Simulation summary

## W$_{2}$Se$_{3}$Te, two-dimensional (2D) nanosheet, uniaxial ΔL/L$_{0}$ = +3% along the in-plane direction orthogonal to a shortest lattice vector
r2SCAN results
remark: doubtful
VBM depth below vacuum: 5.41 eV

## CoMnO2 (space group R-3m)
WC results
net magnetic moment μ: 0.50 μB/atom

## wurtzite MgO (space group P63mc)
SCAN results
m$_{h}$* (harmonic average over directions): 1.080 m_0

## TiNbHfO$_{6}$ (space group Imm2, No. 44)
optB88-vdW+U results
largest single-site spin moment (m$_{max}$): 0.932 Bohr magnetons

## InAuSTe (space group R3m, No. 160)
PBE results
N(E) within ~0.2 eV of E$_{F}$: 0.084 states/eV per atom

## AlGa$_{2}$InO$_{6}$ (space group Cm, No. 8)
PBE0@PBE results
calculated bandgap energy: 4.36 eV

## HfNbCr2Al2C2 (space group P3m1), on the lattice of NbMoCr2Al2C2
LDA results
N(E) within ~0.2 eV of E$_{F}$: 0.478 states/eV per atom

## Ga$_{2}$ZnS$_{4}$ (space group Fd$\bar{3}$m, No. 227)
PBE+D3(BJ) results
mean atomic volume: 18.5 Å³/atom

## SrHfC4 (space group C2/m)
PET-OMat-S (machine-learned potential) results
softest optical mode frequency at q = 0 (negative if unstable): 90.57 cm-1

## Al$_{4}$ZnMgTe$_{8}$ (space group F$\bar{4}$3m, No. 216)
HSE06@PBE results
calculated bandgap energy: 1.17 eV

## K2NiF4-type HfSr$_{2}$O$_{4}$, +1.6% (100) biaxial strain, out-of-plane dimension fixed
PBE results
average nearest-neighbour interatomic distance: 2.197 angstrom
minimum first-shell distance around Sr: 2.469 angstrom
maximum first-shell Sr–neighbour separation r$_{max}$: 2.469 angstrom

## InScN$_{2}$ (space group P4/mmm, No. 123), ε_[110] = -0.5%, uniaxial
LAK results
mean atomic volume: 12.4 Å³/atom

## SnCrF$_{6}$ (space group R$\bar{3}$, No. 148), cell parameters taken from CuSnF$_{6}$
LDA results
net magnetic moment μ: 0.39 μB/atom

## TaPdGe (space group P-62m)
PBEsol results
N(E) within ~0.2 eV of E$_{F}$: 0.821 states/eV per atom

## MnP-type PdSi (space group Pnma), +0.75% biaxial strain in the (001) plane
PET-OMAD-S (machine-learned potential) results
energy relative to the unstrained structure: 1.046 meV per atom
mean in-plane stress (negative in compression): 1.436 GPa

## MnLaPS (space group P4/nmm, No. 129), at a pressure of 4 GPa
MACE-MPA-0 (machine-learned potential) results
remark: doubtful: it relaxed to a cell whose proportions differ from the given one's by over 8%
mean atomic volume: 17.7 Å³/atom

## tetragonal perovskite TiBaO$_{3}$, biaxially strained by -0.5% in the (001) plane
HSE06 results
calculated minimum vertical band gap: 3.649 eV
measured: unstrained TiBaO3 (tetragonal, P4mm): smallest direct gap = 3.05 eV (single crystal, 298 K, from k^2 extrapolation, optical absorption edge)

## CdGePAs (space group R3m), at 2 GPa
LDA results
mean atomic volume: 23.0 Å³/atom

## S (space group P3$_{2}$21, No. 154)
PBE results
remark: doubtful
mean atomic volume: 34.0 Å³/atom
measured: S (Fddd): volume = 25.52 Å³/atom (diffraction)

## CuNiLi$_{2}$O$_{4}$ (space group Imma, No. 74)
PBEsol results
mean atomic volume: 8.6 Å³/atom

## Sr2TiNbO6 (space group P4/mmm)
PBEsol results
unit-cell edge length a: 5.592 angstrom
c-axis length: 3.968 angstrom
mass per unit volume: 5.515 g/cm3
average nearest-neighbour interatomic distance: 2.140 angstrom
minimum first-shell distance around Sr: 2.796 angstrom
maximum first-shell Sr–neighbour separation r$_{max}$: 2.801 angstrom

## CdMgZn2Se4 (space group P-42m), +2.4% biaxial strain in the (110) plane
PBE+D3(BJ) results
conduction-band effective mass: 0.10 m_0

## InN
PBE results
mean atomic volume: 16.1 Å³/atom
measured: volume = 15.39 Å³/atom (diffraction)

## InGaTe2 (space group P-6m2)
HSE06@PBE results
calculated bandgap energy: 0.74 eV